First-principles data

At the GGA-PBEsol level, SnSi3Ge4 (P-43m) shows a volume per atom of 23.4 Å³ per atom.
At the GGA-PBEsol level, In2GaAs3 (Cm) (remark: doubtful: it relaxed to a cell whose proportions differ from the given one's by over 8%) shows a volume per atom of 26.3 Å³ per atom.
According to MACE-MPA-0+D3(BJ) (machine-learned potential), hafnium oxysulfide (P213) has a volume per atom of 14.9 Å³ per atom.
According to GGA-PBE, HfZr4Nb2N7 (C2/m) has a volume per atom of 11.7 Å³ per atom.
According to GGA-PBEsol, L12 NiPd3 has a volume per atom of 13.6 Å³ per atom.
According to SevenNet-0 (machine-learned potential), Sn2Ge3Se2Te3 (Cm) has a volume per atom of 29.1 Å³ per atom.
According to PET-OMat-S (machine-learned potential), In4AlGa3P4As4 (P1) has a volume per atom of 25.0 Å³ per atom.
At the WC level, cubic antiperovskite Ca3PbO shows a volume per atom of 22.2 Å³ per atom. Experimentally, it has a volume of 22.77 Å³/atom (diffraction).